Computed values

K₂Li₂SSe in P4mm
functional: GGA-PBEsol
V/N: 22.3 Å^3/atom

CdInSbSe in R3m
functional: GGA-PBEsol
Voigt–Reuss–Hill shear modulus: 17.93 GPa
VRH-averaged elastic modulus E: 47.52 GPa
elastic stiffness coefficient c11: 74.01 GPa
elastic stiffness coefficient c12: 33.05 GPa
elastic stiffness coefficient c13: 28.85 GPa
elastic stiffness coefficient c33: 78.49 GPa

GaAl₃AsSb₃ in Amm2, at 4 GPa
functional: PBEsol+D3(BJ)
remark: doubtful: the gap is so narrow that the bands may be crossed or inverted
calculated electronic band gap: 0.09 eV

HgTe in F-43m, -2.4% biaxial strain in the (001) plane
functional: SOGGA
remark: without LO-TO splitting
highest-frequency Γ mode without LO–TO splitting: 121 1/cm
experimental value: HgTe (zinc blende, F-43m): highest zone-centre phonon = 116 cm⁻¹ (film, 1.5 K, resonant Raman scattering)